DFT results

We ran DFT-HSE06 on W2MoSi6 in C222 and found that its calculated smallest direct gap is 0.981 eV.
We ran SevenNet-0 (machine-learned potential) on SnGeCO in R3m and found that its elastic stiffness constant C44 is 28.58 GPa, its Poisson's ratio (Hill) is 0.411, its polycrystalline longitudinal sound velocity is 4.684 km s⁻¹, its shear sound speed (polycrystalline) is 1.823 km s⁻¹ and its Debye temperature from elastic constants is 246.8 K.
We ran vdW-DF2 on AlB3N4 in Pmm2 (at 1.5 GPa) (remark: doubtful) and found that its reciprocal of the direction-averaged inverse hole effective mass is 1.199 m0.
When YSbTe4 in P-6m2 (on the lattice of BiSbTe4) is calculated with PBE+D3(BJ), the density of states within about 0.2 eV of the Fermi energy is 0.758 states/eV per atom.
When Zn2GeSe3 in P3m1 is calculated with rev-vdW-DF2, the volume is 25.7 Å3/atom.
When Na6CTe in R-3m is calculated with PET-OMat-S (machine-learned potential) (remark: without LO-TO splitting), the highest optical phonon frequency at Γ is 438 cm-1.
When MoCo in R-3m (+1.5% biaxial strain in the (0001) plane) is calculated with WC, the density of states within about 0.4 eV of the Fermi energy is 1.187 states/eV per atom and the largest local spin magnetic moment μ_spin is 0.930 Bohr magnetons.
We ran rigid-ion Morse (force field) on Ca2TiSnO6 in P4/mmm and found that its isotropic shear modulus μ (Hill approximation) is 99.33 GPa, its VRH-averaged elastic modulus E is 248.6 GPa, its elastic stiffness constant C11 is 301.7 GPa, its elastic stiffness constant C12 is 96.34 GPa, its elastic stiffness constant C13 is 98.91 GPa and its elastic stiffness constant C33 is 308.7 GPa.
When Ta3W4Ag in Pm (-0.5% uniaxial strain along [010]) is calculated with DFT-PBE, the lattice parameter a is 2.764 Å, the cell length b is 4.632 Å, the lattice parameter c is 10.65 Å, the density ρ is 16.94 g/cm³, the average nearest-neighbor distance ⟨d_NN⟩ is 2.750 Å and the minimum first-shell coordination distance d_min of W is 2.710 Å.
In experiments on unstrained Si (Fd-3m), the smallest direct gap is 3.5 eV (single crystal, approximate). We ran DFT-r2SCAN on Si in C2/m (+1.6% biaxial strain in the (001) plane) and found that its calculated smallest direct gap is 0.510 eV.
In the lab, CdTe (F-43m) shows a volume of 34.01 Å³/atom (diffraction). We ran PET-OMat-S (machine-learned potential) on CdTe in P63/mmc and found that its volume is 29.3 Å3/atom.
When SnGe2Si3N8 in Pm (-3% uniaxial strain along [100]) is calculated with DFT-PBEsol, the volume is 11.8 Å3/atom.
We ran HSE06@PBE on orthorhombic LaYO3 in Pnma (started as Pnma) and found that its calculated energy band gap is 7.20 eV.
We ran PET-OMat-S (machine-learned potential) on TiMoRe2 in Fm-3m (-3% biaxial strain in the (110) plane, other dimensions held) and found that its wavenumber of the lowest-lying optical phonon at the Brillouin zone centre (negative if imaginary) is 182.9 cm-1.
Measurements on InSb (F-43m) find a microindentation hardness of 220 kgf/mm², a longitudinal speed of sound of 3.7 km/s, a transverse speed of sound of 1.91 km/s (293 K) and a Debye temperature of 200 K (zincblende, 0 K). We ran r²SCAN+rVV10 on InSb-I and found that its H_V (empirical estimate) is 3.345 GPa, its polycrystalline longitudinal sound velocity is 3.633 km s⁻¹, its shear sound speed (polycrystalline) is 1.980 km s⁻¹ and its Debye temperature from elastic constants is 201.5 K.
We ran revPBE on SrZnRuO4 in I4mm and found that its volume is 13.3 Å3/atom.
We ran PET-OMAD-S+D3(BJ) (machine-learned potential) on Ga2TeSe in P-6m2 and found that its E_f is -0.36 eV/atom.
Measurements on ZnS (P63mc) find a bulk modulus of 76 GPa (single crystal). We ran DFT (LDA) on wurtzite ZnS in P63mc and found that its bulk modulus B is 87 GPa.
In the lab, BiPd (P63/mmc) shows a density of 11.88 g/cm³ (sobolevskite, X-ray density) and a = 4.23, c = 5.69 Å (diffraction). We ran DFT-PBE on BiPd in P63/mmc and found that its density ρ is 11.29 g/cm³, its average nearest-neighbor distance ⟨d_NN⟩ is 2.875 Å, its lattice parameter a is 4.318 Å, its lattice parameter c is 5.744 Å and its minimum pair distance r_min around Pd sites is 2.872 Å.
We ran DFT-PBE on a nanosheet of WO2 and found that its CBM depth below vacuum is 4.97 eV.
We ran r²SCAN+D3(BJ) on Ge11Si in P3m1 (remark: doubtful) and found that its electron effective mass is 0.07 m0.
We ran RPBE on ZrVP in Pnma (-1.5% biaxial strain in the (100) plane) and found that its density of states within about 0.4 eV of the Fermi energy is 0.501 states/eV per atom.
When Nb2Ta3 in I4/mmm (on the lattice of Nb2W3) is calculated with optB88-vdW, the density of states within about 0.2 eV of the Fermi energy is 1.321 states/eV per atom.
We ran WC on TlInS2-III (+2% biaxial strain in the (11-20) plane) (remark: without LO-TO splitting) and found that its highest optical phonon frequency at Γ is 281 cm-1.